DFT results

compound	space group	system	lab value	theory	result
Hf₃Li₄S₈	R3̄m	-	-	r2SCAN+rVV10	magnetic moment 0.00 μB per atom
Ge₂LaMn₂	I4/mmm	(001) face	-	r²SCAN	work function 2.57 eV
Ag₂Al₂S₃Se	C2	(001) face	-	r2SCAN+rVV10	surface energy 0.64 J/m²
Ba₂CoO₄	Pnma	-	Ba2CoO4 (P21/c): ordered moment 2.69 μB (for Co, at 5 K, by neutron diffraction, on a single crystal)	r2SCAN+U	largest atomic moment 2.94 μB; magnetisation 0.00 T; lead of parallel spins over the best other order -15 meV per magnetic atom
AgVI3	R-3	-	-	r2SCAN+U+rVV10	bulk modulus 24 GPa
Zn4SeS3	R3m	interstitial S	-	the study of a defect in DD-RSH-CAM (with r2SCAN's lattice and size correction)	defect's donor level by DD-RSH-CAM, below the conduction-band bottom 2.70 eV; defect's acceptor level by DD-RSH-CAM, above the valence-band top 3.12 eV; defect's deepest level by DD-RSH-CAM, from the nearer band edge 0.58 eV
tetragonal BaTiO3	P4mm	-	volume 12.81 Å³/atom (298 K, diffraction)	HSE	volume 12.9 Å³ per atom
Sb₃Se₆Sm	P2₁/m	(201) face	-	r2SCAN+rVV10	surface energy 0.37 J/m²
Mg2SCl2	P-3m1	-	-	HSE	calculated least direct gap 5.37 eV
Tb2RuAl4Si2	I4/mmm	-	-	r²SCAN	bulk modulus 98 GPa
AlInZr	I4₁/amd	-	-	GGA-PBEsol	mean surface energy of the equilibrium shape 1.407 J/m²; flatness of the equilibrium shape 1.31; elongation of the equilibrium shape 1; sphericity of the equilibrium shape 0.92; formation energy of a 5 nm particle -0.214 eV per atom
hübnerite (manganese tungsten oxide)	-	(010) face, on: cation	-	r2SCAN+U	adsorption energy of CO on a metal or metalloid ion -0.35 eV; adsorption energy of H2O on a metal or metalloid ion -0.82 eV; adsorption energy of CO on a metal or metalloid ion less that of H2O 0.47 eV